r2SCAN gives a two-dimensional crystal of Cd3Pb2SiCl18 (constrained to the Zn3Pb2SiCl18 lattice) an ionization potential of 8.0 eV.

PBEsol gives Chevrel-phase NaMo6Se8 ((0001) in-plane biaxial strain of -1.2%) a unit cell dimension a of 9.361 Å, a c-axis length of 11.80 Å, a mass density of 6.848 g cm⁻³, a nearest-neighbor distance averaged over all atoms of 2.537 Å, a minimum first-shell coordination distance d_min of Mo of 2.505 Å and a first-shell Mo bond distance (max.) of 2.752 Å. When unstrained NaMo6Se8 (R-3) is measured, a = 9.572, c = 11.716 Å (300 K, diffraction).

MACE-MPA-0 (machine-learned potential) gives Ti2SiGe3 (Pc) a volume per atom of 16 Å³/atom.

RPBE gives ordered Mg0.5Zn0.5O (P-4m2) ((100) in-plane biaxial strain of +1.2%) a computed lowest direct bandgap of 1.897 eV. Measurements on Mg0.5Zn0.5O (alloy, P63mc) find a band gap of 4.5 eV (film).

PBE gives TiCoNiSi3 (R3m) ((0001) in-plane biaxial strain of +2%) a computed band gap Eg of 0.0 eV.

PBEsol gives Sr2ScTaO6 (R-3) a total (electronic + ionic) dielectric constant of 46.

PBEsol predicts that RhCo3 (P-6m2) (at p = 20 GPa) has a volume per atom of 11 Å³/atom.

r2SCAN predicts that ordered Ga0.5Al0.5Sb (Cm) (under uniaxial strain of -1.5% in the [010] direction) has a first-shell Ga bond distance (max.) of 2.661 Å and an average transverse strain of 0.350 %.

MACE-MPA-0 (machine-learned potential) predicts that PtNiAl2 (Pmn21) ((100) in-plane biaxial strain of +1.5%) has a volume per atom of 14 Å³/atom.

PET-OMAD-S (machine-learned potential) gives Ca3SnS (Pm-3m) a G_VRH of 28.20 GPa, a Hill-averaged Young's modulus of 69.00 GPa, an elastic stiffness c11 of 105.1 GPa, an elastic stiffness c12 of 9.82 GPa and an elastic stiffness c44 of 19.57 GPa.

MS2 predicts that α-NaFeO2-type NaInO2 (R-3m) (remark: doubtful: it includes the strain energy of another functional's geometry) has an enthalpy of formation of -1.7 eV per atom.

PBE gives MgCdZnO3 (Cm) ((001) in-plane biaxial strain of +1.5%) a first-shell Zn bond distance (max.) of 2.058 Å and an ε⊥ (normal to the (001) plane) of -1.619 %.